{"compound": "tetragonal SrHfO3", "space_group": "I4/mcm", "observed": "SrHfO3 (cubic perovskite, Pm-3m): band gap 6.1 eV", "method": "DD-r2SCANH with spin-orbit coupling", "computed band gap [eV]": 6.74}
{"compound": "Be6Cd23PbSe30", "space_group": "P1, triclinic", "method": "HSEsol", "computed band gap [eV]": 1.37}
{"compound": "ordered Ga1.5Al0.5O3", "space_group": "P-1, triclinic", "method": "an optimally tuned hybrid (PBE-based)", "tuned share of exact exchange at short range [%]": 29.6, "spread of the Wannier function that it's tuned on [Å²]": 0.94}
{"compound": "Al3Ni4Li(104) surface", "space_group": "P4/mmm, tetragonal", "system": "no spin", "method": "DFT (r2SCAN)", "surface energy [J/m2]": 1.68}
{"compound": "Sr2P2O7", "space_group": "P-1, triclinic", "method": "hybrid DFT (HSE06)", "net magnetic moment [μB/atom]": 0.00}
{"compound": "NiO2H(100) surface", "space_group": "Cm, monoclinic", "method": "r2SCAN+U+rVV10", "surface energy [J/m2]": 0.71}
{"compound": "GdHfRh2", "space_group": "P4/mmm", "method": "DFT (r2SCAN)", "energy of the cheapest swap of two unlike atoms [eV]": 0.80}
{"compound": "MoY2Te3O12", "space_group": "Pnma, orthorhombic", "system": "V_O^0, O-rich", "method": "r2SCAN+rVV10", "formation energy [eV]": 3.14}
{"compound": "NiTh2P2(10-14) surface", "space_group": "P63/mmc, hexagonal", "system": "no spin", "method": "DFT (r2SCAN)", "surface energy [J/m2]": 1.47}
{"compound": "Ni2Co5", "space_group": "C2/m, monoclinic", "method": "DFT (r2SCAN)", "bulk modulus [GPa]": 221}
{"compound": "TaGaO4", "space_group": "Pnc2, orthorhombic", "method": "DFT (r2SCAN)", "volume [Å³/atom]": 10.6}
{"compound": "Ca7Sn3O2", "space_group": "Cmmm", "method": "DFT (r2SCAN)", "volume [Å³/atom]": 23.5}
{"compound": "Hf4BN3(100) surface", "space_group": "Pm-3m, cubic", "method": "DFT (r2SCAN)", "adsorption energy of CO by r2SCAN [eV]": -1.247}
{"compound": "Zn5Ba2Ge3", "space_group": "Ibam, orthorhombic", "method": "r2SCAN+rVV10", "formation energy [eV/atom]": -0.42}
{"compound": "CuYSb2", "space_group": "P4/nmm, tetragonal", "method": "r2SCAN+rVV10", "bulk modulus [GPa]": 79}
{"compound": "In8Sc7AuF48", "space_group": "R-3, rhombohedral", "method": "DFT (r2SCAN)", "bulk modulus [GPa]": 15}
{"compound": "HoHfGe", "space_group": "P4/nmm", "method": "DFT (r2SCAN)", "remark": "4f moments left out", "net magnetic moment [μB/atom]": 0.00}
{"compound": "Ag4Pd3", "space_group": "R-3m, rhombohedral", "method": "DFT (r2SCAN)", "formation energy [eV/atom]": -0.07}
{"compound": "AlZnAg2F7 weberite", "method": "DFT (r2SCAN)", "volume [Å³/atom]": 12.6}
{"compound": "Ti3MnSr4O12", "space_group": "Im-3m, cubic", "method": "DFT (r2SCAN)", "volume [Å³/atom]": 11.7}
{"compound": "SbTe2F6(111) surface", "space_group": "P-1, triclinic", "method": "r2SCAN+rVV10", "surface energy [J/m2]": 0.13}
{"compound": "RuMo3", "space_group": "Pm-3n, cubic", "method": "DFT (r2SCAN)", "volume [Å³/atom]": 15.2}
{"compound": "Al3NiY", "space_group": "Pnma, orthorhombic", "observed": "formation enthalpy -299 kJ/mol (high-temperature direct synthesis calorimetry)", "method": "DFT (r2SCAN)", "formation energy [eV/atom]": -0.63}
{"compound": "Cs5Bi4", "space_group": "C2/m", "system": "(100) surface", "method": "r2SCAN+rVV10", "surface energy [J/m2]": 0.23}